Simulation summary

PET-OMat-S (machine-learned potential) predicts that In3Al2PAs4 (space group Cm) has a θ$_{D}$^el of 290.7 K. MEAM (force field) predicts that L10 CuNi has a θ$_{D}$^el of 418.8 K. PBEsol gives BaO$_{6}$SrTiZr (space group F-43m) a θ$_{D}$^el of 581.2 K. PBE predicts that the Pd-Ni-Bi compound PdNiBi$_{2}$ (space group P-3m1) has a θ$_{D}$^el of 194.6 K. MACE-MPA-0 (machine-learned potential) gives AsGa$_{2}$In$_{2}$Sb$_{3}$ (space group Amm2) a θ$_{D}$^el of 209.8 K. MACE-MPA-0 (machine-learned potential) gives In$_{2}$SeTe (space group P4/mmm) a θ$_{D}$^el of 172.1 K. As measured, AlCo (Pm-3m) has a Debye temperature of 630 K (calorimetric, adiabatic low-temperature calorimetry). optB88-vdW predicts that beta-AlCo has a θ$_{D}$^el of 607.8 K. PET-MAD-S 1.6 (machine-learned potential) predicts that the hafnium niobium carbide Hf$_{3}$Nb$_{5}$C$_{8}$ (space group Amm2) has a θ$_{D}$^el of 627.1 K. MACE-MPA-0+D3(BJ) (machine-learned potential) gives La$_{2}$O$_{6}$Se (space group C2/c) a θ$_{D}$^el of 361.8 K. PET-OMat-S (machine-learned potential) gives the platinum lithium silver hydride Pt$_{2}$LiAg$_{3}$H$_{4}$ (space group C2) a θ$_{D}$^el of 196.4 K. SevenNet-0 (machine-learned potential) gives Lu2VAsS8 (space group #119) a θ$_{D}$^el of 186.5 K. MEAM (force field) predicts that CuNi3 (space group Pm-3m) has a θ$_{D}$^el of 450.9 K. PBE gives the cadmium indium aluminum oxide CdInAlO$_{4}$ (space group R3m) a θ$_{D}$^el of 375.6 K. MACE-MPA-0 (machine-learned potential) gives InMgO$_{5}$P (space group P2$_{1}$/c) a θ$_{D}$^el of 334.9 K. PBE gives the indium gallium nitride InGaN$_{2}$ (space group P-4m2) a θ$_{D}$^el of 463.3 K. SevenNet-0 (machine-learned potential) predicts that the tin silicide Sn$_{3}$Si$_{5}$ (space group R3) has a θ$_{D}$^el of 190.8 K. PBE gives NP$_{3}$Y$_{4}$ (space group Pm-3m) a θ$_{D}$^el of 455.4 K. PBE gives the vanadium tantalum carbide VTaC$_{2}$ (space group P4/mmm) a θ$_{D}$^el of 690.5 K. PBEsol gives AsIn$_{3}$PSb (space group Cm) (remark: doubtful) a θ$_{D}$^el of 234.4 K. PET-OMat-S+D3(BJ) (machine-learned potential) gives the cesium tin lead bromide Cs$_{4}$SnPb$_{3}$Br$_{12}$ (space group Im-3m) a θ$_{D}$^el of 132.5 K. LDA predicts that SnPbS2 (space group P4/mmm) has a θ$_{D}$^el of 258.2 K. MACE-MPA-0 (machine-learned potential) gives C$_{3}$GePb$_{3}$Sn (space group Pmm2) a θ$_{D}$^el of 244.5 K. r2SCAN predicts that the scandium aluminum nitride Sc$_{2}$AlN$_{3}$ (space group Immm) has a θ$_{D}$^el of 936.4 K. MEAM (force field) gives CsCl-type CoFe a θ$_{D}$^el of 469.5 K. PBEsol predicts that TiMoN2 (space group P-3m1) has a θ$_{D}$^el of 859.0 K. Stillinger-Weber (force field) predicts that Cd$_{2}$SeTe (space group P-4m2) has a θ$_{D}$^el of 216.5 K. LDA predicts that the scandium indium nitride ScInN$_{2}$ (space group Pmmn) has a θ$_{D}$^el of 619.4 K. LDA predicts that the platinum indium arsenide Pt$_{2}$InAs (space group Pmn2$_{1}$) has a θ$_{D}$^el of 226.5 K. PET-OMAD-S (machine-learned potential) gives PbSiGe2 (space group Cm) a θ$_{D}$^el of 232.8 K. PBE predicts that Ge$_{2}$O$_{8}$SiSn (space group P-1) has a θ$_{D}$^el of 688.2 K. MACE-MPA-0 (machine-learned potential) gives GePtSiZr (space group Pmm2) a θ$_{D}$^el of 309.4 K. RPBE predicts that Cd$_{4}$STe$_{3}$ (space group P-43m) has a θ$_{D}$^el of 157.2 K.